Simulation summary

We ran LDA on BiScN2 (bismuth scandium nitride) in C2/m (remark: doubtful: it includes the strain energy of another functional's geometry) and found that its formation energy per atom is -0.73 eV atom⁻¹.

When Pb3ZrTi2O9 (lead zirconium titanium oxide) in Cmmm is calculated with LDA (remark: doubtful: it includes the strain energy of another functional's geometry), the formation energy per atom is -2.70 eV atom⁻¹.

We ran r2SCAN on a nanosheet of palladium diselenide and found that its average nearest-neighbor distance is 2.406 angstrom, its thickness t measured between outermost atomic centres is 1.495 angstrom, its a-axis length is 5.682 angstrom, its unit-cell parameter b is 5.869 angstrom and its mean bond length between the Se site and its 3 nearest neighbours is 2.425 angstrom.

We ran MACE-MPA-0 (machine-learned potential) on Au2Ga in I4/mmm (remark: doubtful: it relaxed to a cell whose proportions differ from the given one's by over 8%) and found that its lowest zone-centre optic mode frequency (negative when imaginary) is 47.55 cm-1.

We ran HSE06@PBE on a nanosheet of GeNBr and found that its electron affinity (EA) is 4.68 eV.

We ran PBEsol on GeSi4 in R3m (uniaxially strained by -1.5% along [11-20]) (remark: doubtful: the gap is so narrow that the bands may be inverted) and found that its electron effective mass is 0.26 mₑ.

Experimentally, SiO2 (P3221) has a formation enthalpy of -910.6 kJ/mol (298.15 K, CODATA key value). When α-quartz SiO2 in P3221 is calculated with r2SCAN (remark: doubtful: it includes the strain energy of another functional's geometry), the formation energy per atom is -3.05 eV atom⁻¹.

We ran revTPSS on double perovskite OsCaBa2O6 (remark: not the ground state) and found that its calculated E_gap is 0.00 eV.

We ran MACE-MPA-0 (machine-learned potential) on Nb2SiAs in P63/mmc and found that its lowest zone-centre optic mode frequency (negative when imaginary) is 103.7 cm-1.

When GeSi3 in R3m is calculated with PBEsol, the volume is 20.6 Å³/atom.

We ran WC on Y3MnB7 in Cmcm and found that its magnetization M is 0.02 μB/atom.

We ran PBE+D3(BJ) on CuPt-ordered GaAlAs2 in R3m (-1.5% uniaxial strain along [1-100]) and found that its volume is 22.7 Å³/atom.

When Ce2ZrO6 (cerium zirconium oxide) in P-3m1 is calculated with PBE (remark: without LO-TO splitting), the highest phonon wavenumber at q = 0 (without LO–TO splitting) is 544 cm-1.

We ran LDA on YCuSe2 (yttrium copper selenide) in P21/c (remark: doubtful: it includes the strain energy of another functional's geometry) and found that its formation energy per atom is -1.28 eV atom⁻¹.

When Fe3Li2TeO8 in P63mc (biaxially strained by +4.5% in the (0001) plane) is calculated with MACE-MPA-0 (machine-learned potential), the elastic strain energy is 28.04 meV atom⁻¹ and the mean in-plane stress σ_∥ (positive = tensile) is 8.564 GPa.

Experimentally, NiAl (Pm-3m) has a volume of 11.96 Å³/atom (diffraction). When nickel monoaluminide in R-3m is calculated with PBE, the volume is 13.1 Å³/atom.

When HfTi3AlN3 (hafnium titanium aluminum nitride) in P-3m1 is calculated with LDA, the formation energy per atom is -1.78 eV atom⁻¹.

When CdMgGe2O6 in Pmn21 is calculated with PBEsol, the formation energy per atom is -1.81 eV atom⁻¹.

When SnSi2O6 in C2 (biaxially strained by +1.2% in the (100) plane) is calculated with SevenNet-l3i5 (machine-learned potential), the elastic strain energy is 0.777 meV atom⁻¹ and the mean in-plane stress σ_∥ (positive = tensile) is 0.698 GPa.

When SnZnGe2O4 in Cm is calculated with LDA, the calculated minimum direct energy gap is 1.288 eV.

We ran r2SCAN on MgSnO2 (magnesium tin oxide) in P4/nmm and found that its energy relative to the Imma ordering is -24.79 meV atom⁻¹.

We ran PBE+U on NiGa2SnO6 (nickel gallium tin oxide) in P-6m2 and found that its calculated E_gap is 0.00 eV.

When the Ni-Sn compound Ni3Sn4 in C2/m is calculated with r2SCAN, the D(E) averaged from about 0.2 eV below to about 0.2 eV above E_F is 0.391 states/eV per atom.

When a nanosheet of zinc indium telluride is calculated with PBE (remark: doubtful), the electron affinity (EA) is 5.73 eV.